Simulation summary

According to SevenNet-0 (machine-learned potential), SrI2 (Fm-3m) (+1.5% biaxial strain in the (001) plane) has a volume of 44.7 Å^3/atom. Experiment gives unstrained SrI2 (Pbca) a volume of 41.18 Å³/atom (diffraction). According to GGA-PBEsol, SiSn (P63/mmc) has a N(E_F) of 0.512 states/eV per atom and an average band velocity magnitude at E_F of 9.744 10⁵ m/s. At the MACE-MPA-0 (machine-learned potential) level, IrCo3 (P-6m2) shows a formation energy from the elements of 0.05 eV atom⁻¹. At the LAK level, ZrTiMo2Si4 (Pmm2) (remark: doubtful: it includes the strain energy of another functional's geometry) shows a formation energy from the elements of -0.22 eV atom⁻¹. At the GGA-PBEsol level, TaTiSi2 (Pmc21) (on the lattice of ZrTiSi2) shows a ⟨d_NN⟩ of 2.534 angstrom and a ⟨d⟩ from the Ta site to its 7 NNs of 2.697 angstrom. According to GGA-PBE, Dy3Co6Ga2 (Im-3m) has a volume of 15.8 Å^3/atom. At the GGA-PBE level, RuCoNiGe6 (Imm2) shows a N(E) within ~0.2 eV of E_F of 0.437 states/eV per atom. According to GGA-PBE, a two-dimensional structure of CuCl has a conduction band minimum below the vacuum level of 4.09 eV.